DFT (PBEsol) gives Pb2ZrTiO6 (I4/m) a volume per atom of 13.0 A^3/atom.
In experiments on NiFe (P4/mmm), the volume is 11.49 Å³/atom (diffraction). r2SCAN meta-GGA gives L10 NiFe (P4/mmm) a volume per atom of 11.1 A^3/atom.